Computed values

[MACE-MPA-0 (machine-learned potential)] TiTaMnNi (No. 216): volume = 13.8 A^3/atom
[LDA] InSbO3 (R3m), at 6 GPa: volume = 14.4 A^3/atom
[vdW-DF3-opt1] V3Ag2 (No. 139): volume = 14.6 A^3/atom
[r2SCAN] ZrTa5Al3C3 (No. 8): volume = 14.7 A^3/atom
[r2SCAN] CdZnSeTe (No. 156), -1.5% equibiaxial strain in (0001): volume = 28.1 A^3/atom
[PBEsol] CoB (cobalt monoboride) (No. 62), -1.6% equibiaxial strain in (001): volume = 7.4 A^3/atom; vs experiment: unstrained CoB (Pnma): volume 7.86 Å³/atom (diffraction)
[MACE-MPA-0 (machine-learned potential)] hexagonal zinc telluride (No. 186), under uniaxial strain of +3% in the [0001] direction: volume = 30.4 A^3/atom; vs experiment: unstrained ZnTe (P63mc): volume 27.59 Å³/atom (diffraction)
[WC] Ag4Al (No. 71), at a pressure of 15 GPa: volume = 14.9 A^3/atom
[r2SCAN+D3(BJ)-ATM] InGa6As4Sb3 (No. 8): volume = 25.7 A^3/atom
[vdW-DF-cx] Mg2Ge2PAs3 (No. 5): volume = 24.7 A^3/atom
[HSE06] Sc2TiAuC (No. 123), at a pressure of 4 GPa: volume = 16.2 A^3/atom
[HSE06+D3] ordered InTe0.5Se0.5 (No. 8): volume = 31.5 A^3/atom